Simulation summary

Q: What does MS2 give for LiScCuAl (space group F-43m)?
A: The electronic DOS in a window of about ±0.2 eV centered on the Fermi energy is 0.140 states/eV per atom.

Q: What does r²SCAN give for HgMg3S2Te2 (space group R3m)?
A: The atomic volume is 28.4 Å3/atom.

Task: estimate the vdW-DF2 result for MgCd2S2Se (space group Imm2).
Answer: atomic volume 27.8 Å3/atom

Task: estimate the r²SCAN result for orthorhombic ordered In2S2Te0.5Se0.5 (space group Imm2).
Answer: formation energy from the elements -0.69 eV/atom

Task: estimate the PBEsol result for orthorhombic MgCd2Zn3Se6 (space group Pmm2).
Answer: formation energy from the elements -0.71 eV/atom

Q: What does PBEsol give for triclinic RbTlIn2Se2 (space group P-1)?
A: The atomic volume is 30.2 Å3/atom.

Task: estimate the PET-OMAD-S+D3(BJ) (machine-learned potential) result for monoclinic Cs2SrZn2S4 (space group C2/m).
Answer: K_0 35 GPa

Q: What does BLYP+U give for anti-ThCr2Si2-type Gd2BiO2 (+2% equibiaxial strain in (001), other strain components zero)?
A: The electronic DOS in a window of about ±0.2 eV centered on the Fermi energy is 0.138 states/eV per atom, the spin polarization near E_F is -0.87 % and the maximum site-projected spin moment is 6.849 μB.

Q: What does AM05 give for cubic MgNiAgIn (space group F-43m)?
A: The calculated E_gap is 0.00 eV.

Q: What does rVV10 give for monoclinic PtNiTe4 (space group P2/m)?
A: The calculated E_gap is 0.00 eV.

Q: What does PET-OMat-S (machine-learned potential) give for rock-salt ScS (space group Fm-3m) (remark: without LO-TO splitting)?
A: The ω_max(Γ) is 304 cm-1.

Q: What does PBEsol give for hexagonal vanadium digermanide (space group P6222)?
A: The formation energy from the elements is -0.27 eV/atom.

Q: What does MACE-MPA-0 (machine-learned potential) give for CaTi2O5 (space group C2) (remark: without LO-TO splitting)?
A: The ω_max(Γ) is 818 cm-1.

Task: estimate the PBEsol result for Rh5Co (space group P4/mmm) (at 1.5 GPa).
Answer: dilatation ΔV/V -0.527 %

Task: estimate the rev-vdW-DF2 result for rhombohedral Ag2InSnSb2 (space group R3m).
Answer: electronic DOS in a window of about ±0.2 eV centered on the Fermi energy 0.444 states/eV per atom

Q: What does r²SCAN-L give for Mg3VO4 (space group Cmmm) (remark: not the ground state)?
A: The total magnetic moment per atom is 0.38 μB per atom.

Task: estimate the HSE06 result for W5Al (space group P4/mmm) (on the lattice of Cr5Al).
Answer: calculated E_gap 0.00 eV

Task: estimate the LDA result for trigonal IrAl (space group P3m1).
Answer: electronic DOS in a window of about ±0.2 eV centered on the Fermi energy 0.600 states/eV per atom

Q: What does PBEsol give for orthorhombic Ca2Zn2AsS2Cl (space group Imm2)?
A: The atomic volume is 21.6 Å3/atom.

Q: What does HISS give for monoclinic ordered SrZn0.5Cd1.5GeSi (space group C2)?
A: The atomic volume is 22.2 Å3/atom.

Task: estimate the HSE06 result for Ag3O (space group P-31m).
Answer: atomic volume 15.5 Å3/atom
In the lab, it shows a volume of 15.16 Å³/atom (diffraction).

Q: What does PET-OMAD-S (machine-learned potential) give for orthorhombic ordered Mg0.2Hg0.4Zn0.4S (space group Imm2) (remark: without LO-TO splitting)?
A: The ω_max(Γ) is 378 cm-1.

Q: What does DSH give for tetragonal ordered Mg0.5Zn0.5O (space group I41/amd) (-2.25% biaxial strain parallel to (001))?
A: The calculated E_gap is 4.85 eV.
In the lab, Mg0.5Zn0.5O (alloy) shows a band gap of 4.5 eV (film, metastable solid solution).

Task: estimate the MACE-MPA-0 (machine-learned potential) result for orthorhombic La2Si3 (space group Imm2).
Answer: atomic volume 24.8 Å3/atom

Task: estimate the r²SCAN+D3(BJ)-ATM+SOC result for hexagonal Ti6TaAlC4 (space group P-6m2).
Answer: calculated E_gap 0.00 eV

Task: estimate the HSE06 result for BeZnCd2S4 (space group P-42m).
Answer: calculated E_gap 2.97 eV

Q: What does Stillinger-Weber (force field) give for trigonal ordered Cd0.5Zn0.5Se0.5Te0.5 (space group P3m1) (-1.5% biaxial strain parallel to (0001)) (remark: without LO-TO splitting)?
A: The ω_max(Γ) is 312 cm-1.

Task: estimate the HISS result for InGa4P3Sb2 (space group R3m).
Answer: atomic volume 24.3 Å3/atom

Task: estimate the PBEsol result for NaInSnF6 (space group P312) (remark: without LO-TO splitting).
Answer: ω_max(Γ) 518 cm-1

Task: estimate the r²SCAN result for Al3NAs2 (space group I-4m2) (at 12 GPa).
Answer: atomic volume 16.0 Å3/atom

Q: What does MN12-SX give for triclinic AgBi3S6 (space group P-1) (under uniaxial strain of +0.8% in the [010] direction)?
A: The calculated E_gap is 0.00 eV.

Task: estimate the PBEsol result for trigonal MgCd2S3 (space group P3m1).
Answer: frequency of the lowest Γ-point optical mode (negative values denote imaginary frequencies) 27.69 cm-1